AlAgSiSe4 (I-4) by DFT-PBEsol -> volume 23.7 Å³ per atom
rock-salt ZnS (Fm-3m), initial structure: rock salt by DFT (r2SCAN) -> volume 16.2 Å³ per atom [experimental value: ZnS (4-layer polytype, P63mc): volume 19.81 Å³/atom (diffraction)]
Ta3V4 (I4/mmm) by PET-OMat-S (machine-learned potential) -> volume 15.6 Å³ per atom
In3GaAs2Sb2 (Pmm2), +0.5% uniaxial strain along [010] by DFT (r2SCAN) -> volume 30.3 Å³ per atom
Ni2CoV2Si4 (P3m1) by SCAN -> volume 13.3 Å³ per atom
Ti2SnPtS8 (P3m1), -0.8% biaxial strain in the (0001) plane by r²SCAN+rVV10 -> volume 20.1 Å³ per atom
Ga3Al2N4P (R3m), at 3 GPa by DFT-PBEsol -> volume 12.2 Å³ per atom
AtIBr2 (Cmc21) by r²SCAN+D4 -> volume 40.5 Å³ per atom